MACE-MPA-0 (machine-learned potential) predicts that AlB2-type B2Mo has a heat of formation of -0.3 eV per atom. In experiments on it, the formation enthalpy is -96.2 kJ/mol, or -0.332 eV/atom (hexagonal, 298 K). PET-OMat-S (machine-learned potential) predicts that AsPPbZn in No. 160 has a heat of formation of 0.0 eV per atom. PBE+U gives CoMn2O5 in No. 38 a heat of formation of -1.7 eV per atom. PET-OMat-S (machine-learned potential) gives Mn2S3Zn in No. 12 (C2/m configuration) (remark: not the ground state) a heat of formation of -0.5 eV per atom. DFT (LDA) predicts that In3Al2P4Sb in Cm (remark: doubtful: it includes the strain energy of another functional's geometry) has a heat of formation of -0.3 eV per atom. optB88-vdW gives ordered WTaS1.5Se2.5 in No. 156 a heat of formation of -0.9 eV per atom. SevenNet-l3i5 (machine-learned potential) predicts that δ-Al3Ni2 has a heat of formation of -0.6 eV per atom. In the lab, Al3Ni2 (P-3m1) shows a formation enthalpy of -282.4 kJ/mol (hexagonal, 298 K). WC predicts that MoN2V in No. 187 (remark: doubtful: it includes the strain energy of another functional's geometry) has a heat of formation of -0.9 eV per atom. DFT-PBEsol gives LaLu3O6 in No. 156 a heat of formation of -3.5 eV per atom. rev-vdW-DF2 gives CdGeMg2O4 in No. 99 a heat of formation of -1.7 eV per atom. DFT-PBEsol predicts that BiHoPt in No. 131 has a heat of formation of -0.8 eV per atom. rSCAN gives Mn2PdPt in No. 216 (remark: not the ground state; doubtful: it includes the strain energy of another functional's geometry) a heat of formation of -0.3 eV per atom. rVV10 predicts that BiITe in No. 186 has a heat of formation of -0.5 eV per atom. In experiments on BiITe (P3m1), the formation enthalpy is -82.58 kJ/mol (298 K, EMF data of Aliev and Babanly 2008). DFT (LDA) predicts that ordered W0.5Mo0.5Se1.75Te0.25 in No. 156 (remark: doubtful: it includes the strain energy of another functional's geometry) has a heat of formation of -0.6 eV per atom. DFT-PBEsol gives Ni2PdSi3Zr3 in No. 156 (remark: doubtful: it includes the strain energy of another functional's geometry) a heat of formation of -0.5 eV per atom. DFT-r2SCAN predicts that AuSn8Sb in C222 has a heat of formation of 0.1 eV per atom. PET-OMat-S (machine-learned potential) predicts that ordered LiCaAs0.5Sb0.5 in No. 99 has a heat of formation of -0.6 eV per atom. MACE-MPA-0 (machine-learned potential) gives Ag5Ba2LaTe6 in No. 12 a heat of formation of -0.9 eV per atom. DFT-PBEsol gives ordered Co2Hf0.5Zr0.5Si2 in No. 65 a heat of formation of -0.9 eV per atom. SevenNet-0 (machine-learned potential) gives ordered NaLiTe0.5Se0.5 in No. 160 a heat of formation of -1.0 eV per atom. DFT-PBE gives K3Nb2O9Ta in No. 65 (remark: doubtful: it includes the strain energy of another functional's geometry) a heat of formation of -2.6 eV per atom. DFT (LDA) predicts that CGa2S in No. 156 has a heat of formation of -0.1 eV per atom. PET-OMat-S (machine-learned potential) gives NTi a heat of formation of -1.8 eV per atom. When it is measured, the formation enthalpy is -80.5 kcal/mol (face-centred cubic). r2SCAN+D3(BJ) gives ordered Hg0.5Zn0.5S in No. 156 (remark: doubtful: it includes the strain energy of another functional's geometry) a heat of formation of -0.6 eV per atom. DFT-r2SCAN gives tetragonal O3SrTi a heat of formation of -3.5 eV per atom. In experiments on O3SrTi (perovskite, Pm-3m), the formation enthalpy is -1653 kJ/mol (galvanic cell measurements). DFT-PBEsol predicts that a free-standing 2D crystal of ordered GaSe0.5S0.5 has a heat of formation of -0.6 eV per atom. DFT-r2SCAN gives BaCa3S in No. 221 (remark: doubtful: it includes the strain energy of another functional's geometry) a heat of formation of -0.7 eV per atom. DFT-PBE gives AgLiO in No. 111 a heat of formation of -0.9 eV per atom. DFT-PBEsol predicts that Fe5Mn3 in No. 35 has a heat of formation of 0.1 eV per atom. SCAN predicts that NiAs-type BiPt has a heat of formation of -0.3 eV per atom. DFT-PBE predicts that ordered Hf0.5Zr1.5MoN3 in No. 164 (remark: doubtful: it includes the strain energy of another functional's geometry) has a heat of formation of -1.0 eV per atom. PET-OMAD-S (machine-learned potential) gives Ag3CuI4 in R-3m a heat of formation of -0.2 eV per atom.